According to Stillinger-Weber (force field), wurtzite CdTe (P63mc) (at 4 GPa) (remark: without LO-TO splitting) has a highest optical phonon frequency at Γ of 187 cm-1. In the lab, CdTe (F-43m) at ambient pressure shows a highest zone-centre phonon of 141 cm⁻¹ (Raman scattering).